SiSe2 [No. 164], under uniaxial strain of -2% in the [11-20] direction; MACE-MPA-0+D3(BJ) (machine-learned potential); mean atomic volume 20.5 Å^3/atom; vs experimental value: unstrained SiSe2 (Ibam): volume = 28.28 Å³/atom (diffraction)
TiCu2Al [No. 123], P4/mmm-type order, 33% pairs of dissimilar atoms; SevenNet-l3i5 (machine-learned potential); mean atomic volume 13.8 Å^3/atom; vs experimental value: TiCu2Al (Fm-3m): volume = 13.66 Å³/atom (diffraction)
CoPtNi2Si4 [No. 6], under uniaxial strain of +2% in the [100] direction; r²SCAN; mean atomic volume 12.7 Å^3/atom
Al4B3N6P [No. 160]; r²SCAN; mean atomic volume 9.4 Å^3/atom
SnGePb10 [No. 156]; r²SCAN; mean atomic volume 39.7 Å^3/atom
C6Al2Cl10N2S4 [P-1], at 1.5 GPa; r²SCAN+D4; mean atomic volume 20.1 Å^3/atom; vs experimental value: C6Al2Cl10N2S4 (P-1) at ambient pressure: volume = 22.63 Å³/atom (293 K, diffraction)
NaHSe [No. 11]; PBEsol; mean atomic volume 18.8 Å^3/atom
Pt3Ir2Co5 [No. 156], (0001) biaxial strain, ε = +2.25%; PBEsol; mean atomic volume 13.2 Å^3/atom
Mg2Cd2Se3Te [No. 5]; PBEsol; mean atomic volume 28.7 Å^3/atom
GeBi2S2Te2 [No. 25]; r²SCAN; mean atomic volume 31.4 Å^3/atom
Pb2SnS3 [No. 59], (001) biaxial strain, ε = +1%; r²SCAN; mean atomic volume 27.0 Å^3/atom
NiWSe4 [No. 13], under uniaxial strain of -1.5% in the [100] direction; r²SCAN; mean atomic volume 19.2 Å^3/atom
In7P2As3Sb2 [R3m], +1.5% uniaxial strain along [0001]; PET-OMat-S (machine-learned potential); mean atomic volume 30.9 Å^3/atom
TiAlO3 [No. 148]; r²SCAN; mean atomic volume 9.5 Å^3/atom
Al2TaC2 [No. 12], Immm ordering; PBEsol; mean atomic volume 11.8 Å^3/atom
ScNaSnS4 [No. 74]; HSE06; mean atomic volume 23.4 Å^3/atom
Sr2RuO4 [No. 139], P = 15 GPa; LDA; mean atomic volume 12.1 Å^3/atom; vs experimental value: Sr2RuO4 (I4/mmm) at ambient pressure: volume = 13.56 Å³/atom (diffraction)
Nb3TaTi4 [No. 123]; MACE-MPA-0 (machine-learned potential) (remark: doubtful: it relaxed to a cell whose proportions differ from the given one's by over 8%); mean atomic volume 17.6 Å^3/atom
Cu2TiN2 [P-3m1]; SevenNet-0 (machine-learned potential); mean atomic volume 10.4 Å^3/atom
Zr3GeP [No. 63]; PET-OMAD-S (machine-learned potential); mean atomic volume 19.6 Å^3/atom
CsSe3 [P-1]; PBEsol; mean atomic volume 33.8 Å^3/atom
Mo3Co4Ni5 [No. 123]; PBEsol; mean atomic volume 11.3 Å^3/atom
NbTiCo10 [No. 148]; SevenNet-l3i5 (machine-learned potential); mean atomic volume 11.8 Å^3/atom
Ga7AlN2Sb6 [No. 160]; PBEsol; mean atomic volume 24.2 Å^3/atom
Ti2V2Si2C [No. 8], P = 9 GPa; PBEsol; mean atomic volume 12.4 Å^3/atom
anti-CdI2-type Ti2O [No. 164], under uniaxial strain of +1% in the [0001] direction; GFN1-xTB (tight binding); mean atomic volume 12.6 Å^3/atom
MgMnCuPt [No. 216]; MACE-MPA-0 (machine-learned potential) (remark: not the ground state); mean atomic volume 14.9 Å^3/atom
HfTi3Se8 [No. 12], (001) biaxial strain, ε = +0.75%; PET-MAD-S 1.6 (machine-learned potential); mean atomic volume 23.0 Å^3/atom
HfCuSi [P63/mmc]; PBEsol; mean atomic volume 15.0 Å^3/atom
Co3P [No. 82]; PBEsol; mean atomic volume 10.3 Å^3/atom
Y4Sn3Si5 [No. 5]; r²SCAN; mean atomic volume 23.0 Å^3/atom
TiNi5 [No. 12]; PBEsol; mean atomic volume 11.0 Å^3/atom